Calculated properties

ordered ZnS0.2Se0.8 (space group #160), +1% biaxial strain in the (0001) plane by PET-MAD-S 1.6+D3(BJ) (machine-learned potential) => energy difference ΔE with respect to the unstrained lattice 1.791 meV/atom, average in-plane stress (σ_xx + σ_yy)/2 (tensile > 0) 1.315 GPa
Pb4SnS3Te2 (space group #107) by SCAN (remark: doubtful: the gap is so narrow that the bands may be crossed or inverted) => calculated bandgap 0.14 eV
CuAlTe2 (space group #156), +0.5% biaxial strain in the (0001) plane by PBEsol => strain perpendicular to the (0001) plane -0.281 %
rock-salt AgBr (space group #225), +1% biaxial strain in the (111) plane, other dimensions held by PET-MAD-S 1.6+D3(BJ) (machine-learned potential) (remark: without LO-TO splitting) => highest-frequency Γ mode without LO–TO splitting 80 cm-1 [experiment: unstrained AgBr (Fm-3m): highest zone-centre phonon = 85 cm⁻¹ (25 K, far-infrared reflection)]
CsPbClI2 (space group #47), at 2 GPa by PBE => unit cell dimension a 4.443 angstrom, b 5.534 angstrom, cell parameter along the c axis 8.336 angstrom, theoretical density 5.099 g/cm³, average distance from each atom to its closest neighbor 3.192 angstrom, minimum first-shell coordination distance d_min of Pb 2.767 angstrom
ordered AlP0.875As0.125 (space group #25) by PBEsol => formation energy per atom -0.56 eV atom⁻¹
ordered Zr0.5Ti0.5O2 (space group #51) by PET-MAD-S 1.6+D3(BJ) (machine-learned potential) => cell volume per atom 12.8 Å³ per atom
body-centered cubic Na by PBE => cell volume per atom 36.9 Å³ per atom [experiment: volume = 37.98 Å³/atom (78 K, diffraction)]
ordered Mg0.5Zn2.5Sb2 (space group #111), at 3 GPa by LDA => cell volume per atom 23.3 Å³ per atom
brownmillerite Ba2In2O5, -2% uniaxial strain along [100] by PBEsol => cell volume per atom 16.7 Å³ per atom [experiment: unstrained Ba2In2O5 (Ima2): volume = 16.97 Å³/atom (diffraction)]
TaRu3 (space group #221), +1.5% uniaxial strain along [110] by LDA (remark: doubtful: the k-mesh, or the interpolation on it, may be too coarse) => energy difference ΔE with respect to the unstrained lattice 3.474 meV/atom, axial stress under uniaxial loading (tensile positive) 5.726 GPa
YSc2InN4 (space group #160) by LDA (remark: doubtful: it includes the strain energy of another functional's geometry) => formation energy per atom -1.70 eV atom⁻¹
Ni3AuInBi (space group #156) by PBEsol => formation energy per atom 0.01 eV atom⁻¹
B3 AlP by MACE-MPA-0 (machine-learned potential) => cell volume per atom 20.7 Å³ per atom
ordered Ge0.3Si0.7 (space group #8), -2% biaxial strain in the (100) plane by PET-MAD-S 1.6 (machine-learned potential) => cell volume per atom 20.3 Å³ per atom
Sr2Hg4TlIn (space group #166), -2.4% uniaxial strain along [0001] by PBEsol => N(E) within ~0.2 eV of E_F 0.462 states/eV per atom, energy difference ΔE with respect to the unstrained lattice 1.913 meV/atom, axial stress under uniaxial loading (tensile positive) -1.122 GPa
InAlS3 (space group #8), -3% uniaxial strain along [010] by TASK => calculated bandgap 1.76 eV
CuBiCl4 (space group #166) by PBE => formation energy per atom -0.60 eV atom⁻¹
KScO2 (space group #166), +1.5% uniaxial strain along [1-100] by LDA (remark: without LO-TO splitting) => highest-frequency Γ mode without LO–TO splitting 535 cm-1
trigonal Te by r2SCAN => arithmetic mean of the Voigt and Reuss shear moduli 11.45 GPa, polycrystalline Young's modulus (Hill) 27.86 GPa, single-crystal elastic constant C11 20.86 GPa, single-crystal elastic constant C12 5.40 GPa, single-crystal elastic constant C13 16.67 GPa [experiment: shear modulus = 16 GPa (trigonal), Young's modulus = 40 GPa (hexagonal), C11 = 33 GPa (single crystal), C12 = 8.45 GPa (single crystal), C13 = 25 GPa (trigonal, single crystal)]
Mg2HfSiO6 (space group #146) by GW (G0W0 from PBEsol) => calculated bandgap 6.95 eV
Ge5SiC2 (space group R3m), -1% biaxial strain in the (0001) plane by AM05 => cell volume per atom 16.7 Å³ per atom
SiC (space group R-3m) by LDA => theoretical density 3.088 g/cm³, average distance from each atom to its closest neighbor 1.741 angstrom, unit cell dimension a 3.067 angstrom, cell parameter along the c axis 15.88 angstrom, avg. NN distance at the C site (4 neighbors) 1.817 angstrom [experiment: SiC (hexagonal or cubic): density = 3.217 g/cm³]
Ru4Pt2NiAl7 (space group #99), +2.4% uniaxial strain along [110], other dimensions held by LDA => N(E) within ~0.4 eV of E_F 0.459 states/eV per atom
gray selenium (Se), +0.8% uniaxial strain along [11-20] by PBE+D3(BJ) => cell volume per atom 24.5 Å³ per atom [experiment: unstrained Se (P3121): volume = 27.26 Å³/atom (diffraction)]
PbBi6S10 (space group #166) by PET-OMat-S+D3(BJ) (machine-learned potential) => single-crystal elastic constant C44 19.67 GPa
Au2PbSnO4 (space group #164) by r2SCAN => N(E) within ~0.2 eV of E_F 0.352 states/eV per atom
ordered Mg0.5Zn0.5O (space group #31), -1% biaxial strain in the (001) plane by PBEsol => cell volume per atom 11.7 Å³ per atom
In6SbBi5 (space group #25), -1% biaxial strain in the (001) plane by PBE => cell volume per atom 30.7 Å³ per atom
K2SeBr6 (space group #225), -0.5% biaxial strain in the (001) plane by PBEsol => energy difference ΔE with respect to the unstrained lattice 0.137 meV/atom, average in-plane stress (σ_xx + σ_yy)/2 (tensile > 0) -0.112 GPa
Ti3Ta5C4 (space group #156) by SCAN => calculated bandgap 0.00 eV
ordered In0.5Ga0.5P (space group #43) by GFN1-xTB (tight binding) => relative energy E_rel (reference: Pmn21 ordering) -7.261 meV/atom